HSE predicts that Dy2O3 (space group P-3m1) (remark: 4f levels left out) has a computed VBM–CBM gap of 5.75 eV. As measured, Dy2O3 (Ia-3) has a band gap of 4.9 eV.
HSE predicts that CaAg4MgS4 (space group P-3m1) has a computed VBM–CBM gap of 1.46 eV.
HSE predicts that Pb2Te3O8 (space group Cmcm) has a computed VBM–CBM gap of 4.09 eV.
HSE06 with spin-orbit coupling predicts that Au3SnBi2 (space group Cmcm) has a computed VBM–CBM gap of 0.00 eV.
G0W0 with spin-orbit coupling gives ordered Mg0.4Cd0.6Se (space group I-4m2) a computed VBM–CBM gap of 2.58 eV.
HSE gives CsTaN2 (space group I-42d) a computed VBM–CBM gap of 3.20 eV. Experiment gives CsTaN2 (Fd-3m) a band gap of 2.2 eV (powder, diffuse reflectance).
r²SCAN gives GdHfRh2 (space group Fm-3m) a computed VBM–CBM gap of 0.00 eV.
HSE gives WTc2P12 (space group C2/c) a computed VBM–CBM gap of 0.36 eV.
HSEsol gives Rb8Li8Mg7RuO16 (space group Cm) a computed VBM–CBM gap of 2.69 eV.
r²SCAN+rVV10 gives Pb15WS48 (space group P1) a computed VBM–CBM gap of 0.63 eV.
HSE gives Bi2FeGaO6 (space group P1) a computed VBM–CBM gap of 3.23 eV.
r²SCAN+rVV10 predicts that Tm2Te5O13 (space group P-1) (remark: 4f levels left out) has a computed VBM–CBM gap of 3.34 eV.
HSE gives CrSeBr (space group Pmmn) a computed VBM–CBM gap of 1.06 eV.
HSE gives CaTeO3 (space group Pnma) a computed VBM–CBM gap of 4.67 eV.
HSE predicts that CuSbF6 (space group Fm-3m) has a computed VBM–CBM gap of 0.48 eV.
HSE gives bixbyite La2O3 a computed VBM–CBM gap of 4.93 eV. As measured, La2O3 (C-form, Ia-3) has an optical gap of 5.6 eV (film, onset of strong absorption, UV absorption edge).
HSE gives Mg2CdS3 (space group Cmc2_1) a computed VBM–CBM gap of 3.71 eV.
HSE gives cubic PbTiO3 a computed VBM–CBM gap of 2.73 eV.
r²SCAN predicts that PrTcAl (space group Imma) (remark: 4f levels left out) has a computed VBM–CBM gap of 0.00 eV.
HSE gives Y5AsS4 (space group Immm) a computed VBM–CBM gap of 0.00 eV.
HSE gives Ir2S7 (space group P2_1/m) a computed VBM–CBM gap of 1.91 eV.
r²SCAN predicts that ThCr2Si2-type BaZn2P2 has a computed VBM–CBM gap of 0.14 eV.
B3LYP gives Cd11Ga(CN2)12 (space group C2/m) a computed VBM–CBM gap of 0.00 eV.
r²SCAN predicts that TiSiO4 (space group F-43m) has a computed VBM–CBM gap of 4.58 eV.
TASK gives TaNb2O6 (space group P4_2/mnm) a computed VBM–CBM gap of 0.00 eV.
HSEsol predicts that Ag8Mg16InGa7Te32 (space group I-42m) has a computed VBM–CBM gap of 2.10 eV.
r²SCAN predicts that Y2MnOs3 (space group P6_3/mmc) has a computed VBM–CBM gap of 0.00 eV.
G0W0 with spin-orbit coupling gives Pb3GeI8 (space group R-3m) a computed VBM–CBM gap of 2.62 eV.
HSE06+D3 gives Zn3Se2S (space group Cmc21) a computed VBM–CBM gap of 2.87 eV.
HSE predicts that CaTaO2N (space group Pna2_1) has a computed VBM–CBM gap of 3.11 eV. Measurements on CaTaO2N (orthorhombic perovskite, Pnma) find a band gap of 2.4 eV (powder, diffuse reflectance).
r²SCAN predicts that Na6Sr18InRu5O36 (space group P-3) has a computed VBM–CBM gap of 0.00 eV.
r²SCANh predicts that Cu24Ta8OSe31 (space group R3m) has a computed VBM–CBM gap of 2.36 eV.